Ga$_2$SbTeSe$_3$ [No. 8] was studied in MVS, where its calculated band-gap energy equals 0.00 eV. Mn$_2$CoZn [No. 99] ((100)-plane biaxial strain: +1.5%) was studied in PBEsol+DMFT, where its calculated band-gap energy equals 0.00 eV. Within r2SCAN+rVV10, Ni$_2$VPO$_7$ [No. 8] is found to have a calculated band-gap energy of 1.83 eV. Within r2SCAN+rVV10, trigonal selenium [No. 152] ((0001)-plane biaxial strain: -3%) is found to have a calculated band-gap energy of 0.78 eV. When unstrained Se (hexagonal selenium, P3121) is measured, the band gap is 1.8 eV (quoted experimental value).